Calculated properties

DFT-PBEsol predicts that a neutral oxygen-site vacancy (V_O) (site 2 of 2) in AlLaO3 (No. 74) (40-atom supercell, elemental reference states) has a defect formation energy of 6.36 eV.
revPBE+D3(BJ) gives a neutral selenium-site vacancy (V_Se) (site 3 of 3) in SSe5 (No. 5) (Se-rich case, periodic cell with 36 atoms) (remark: doubtful: it includes the strain energy of another functional's geometry) a defect formation energy of 1.51 eV.
DFT-PBEsol predicts that HfWO4 (Cmmm) has a bulk modulus of 252 GPa.
DFT-PBEsol gives GaLiSe2(11-20) surface (No. 160) (8.1 Å thick film) a calculated min. direct gap of 1.294 eV. Experimentally, bulk GaLiSe2 (Pna21) has a band gap of 3.3 eV (powder, diffuse reflectance).
PBE+D3(BJ) gives a sheet of Janus SnSSe (P3m1) (4 layers) a nearest-neighbor distance averaged over all atoms of 2.645 Å, a thickness excluding van der Waals radii of 20.83 Å and an average layer spacing d_avg of 5.916 Å.
DFT-PBE predicts that O5TaV (No. 10) has a formation enthalpy of -2.51 eV per atom.
DFT-r2SCAN predicts that ordered Sn0.5Ge0.5Sb2Te4 (No. 10) (remark: doubtful: the gap is so narrow that the bands may be inverted) has an orientationally averaged effective hole mass (harmonic average) of 0.037 m₀.
DFT-r2SCAN gives neutral lithium at an interstitial site (Li_i) in HfO4V (No. 4) (24-atom supercell) a net magnetic moment of the simulation cell (spin only) of 5 μ_B and a maximum spin magnetic moment on a single atom of 1.148 μ_B.